DFT results

Measurements on Ag (Fm-3m) find a volume of 17.06 Å³/atom (diffraction). Calculations on Ag [Fm-3m] with HSE06+D3 yield a volume of 16.5 Å³/atom.
With rVV10, we obtain for Ir2S3 [Pbcn] a volume of 16.6 Å³/atom.
In experiments on Cs2CuCl4 (Pnma), the volume is 32.88 Å³/atom (diffraction). Calculations on Cs2CuCl4 [Pnma] with PBE0 yield a volume of 34.6 Å³/atom.
In the lab, Ni2MnIn (Fm-3m) shows a volume of 13.96 Å³/atom (diffraction). Calculations on Heusler Ni2MnIn with HSEsol yield a volume of 13.8 Å³/atom.
In experiments on Pb2O3 (P21/c), the volume is 15.28 Å³/atom (diffraction). With optB86b-vdW, we obtain for Pb2O3 [P21/c] a volume of 15.7 Å³/atom.
As measured, CaPtO3 (Cmcm) has a volume of 11.40 Å³/atom (diffraction). Calculations on CaPtO3 [Cmcm] with optB88-vdW yield a volume of 11.6 Å³/atom.
Experiment gives AuSn4 (Aea2) a volume of 24.84 Å³/atom (diffraction). Calculations on eta-AuSn4 [#68] with r2SCAN+rVV10 yield a volume of 25.0 Å³/atom.
Experimentally, Sb2S3 (Pnma) has a volume of 24.25 Å³/atom (diffraction). With PBEsol, we obtain for stibnite antimony(III) sulfide a volume of 23.6 Å³/atom.
In the lab, Re3B (Cmcm) shows a volume of 12.21 Å³/atom (diffraction). With vdW-DF3-opt2, we obtain for Re3B [Cmcm] a volume of 12.4 Å³/atom.
As measured, UAs2 (P4/nmm) has a volume of 21.15 Å³/atom (diffraction). With r2SCAN, we obtain for UAs2 [P4/nmm] a volume of 21.9 Å³/atom.
With OFR2, we obtain for Heusler Co2TiSi a volume of 11.6 Å³/atom.
Calculations on copper aluminum telluride [#122] with revPBE yield a volume of 28.8 Å³/atom.
Measurements on PtGe (Pnma) find a volume of 16.14 Å³/atom (diffraction). Calculations on MnP-type platinum monogermanide [#62] with vdW-DF2 yield a volume of 19.2 Å³/atom.
Calculations on GdC2 [I4/mmm] with LDA yield a volume of 13.6 Å³/atom.
As measured, Ba3Ho2P4S16 (Pbcn) has a volume of 24.58 Å³/atom (293 K, diffraction). Calculations on Ba3Ho2P4S16 [#60] with revTPSS yield a volume of 25.1 Å³/atom.
Measurements on NbCo2 (Fd-3m) find a volume of 12.95 Å³/atom (diffraction). With AM05, we obtain for C15 NbCo2 [Fd-3m] a volume of 12.2 Å³/atom.
Measurements on CsBi3Se5 (Pnma) find a volume of 32.86 Å³/atom (293 K, diffraction). With revPBE+D3, we obtain for CsBi3Se5 [#62] a volume of 31.8 Å³/atom.
As measured, KZnF3 (Pm-3m) has a volume of 13.29 Å³/atom (diffraction). With BEEF-vdW, we obtain for perovskite potassium trifluorozincate [#221] a volume of 14.5 Å³/atom.
With optB88-vdW, we obtain for Ca12Al14O33 [I-4] a volume of 14.7 Å³/atom.
Experiment gives Cs2CO3 (P21/c) a volume of 21.21 Å³/atom (diffraction). Calculations on caesium carbonate [#14] with PET-MAD (a learned potential that was trained on r2SCAN), at its own relaxed structure and not DFT's yield a volume of 21.7 Å³/atom.
In experiments on K2Ti6O13 (C2/m), the volume is 12.73 Å³/atom (diffraction). With revPBE+D3, we obtain for jeppeite (potassium hexatitanate) [#12] a volume of 12.8 Å³/atom.
With rVV10, we obtain for CaC2-type lutetium dicarbide a volume of 13.1 Å³/atom.
In experiments on UO (Fm-3m), the volume is 14.89 Å³/atom (diffraction). With revPBE+D3, we obtain for UO [Fm-3m] a volume of 14.0 Å³/atom.
In the lab, YGa2 (P6/mmm) shows a volume of 21.05 Å³/atom (diffraction). Calculations on YGa2 [#191] with BLYP yield a volume of 22.2 Å³/atom.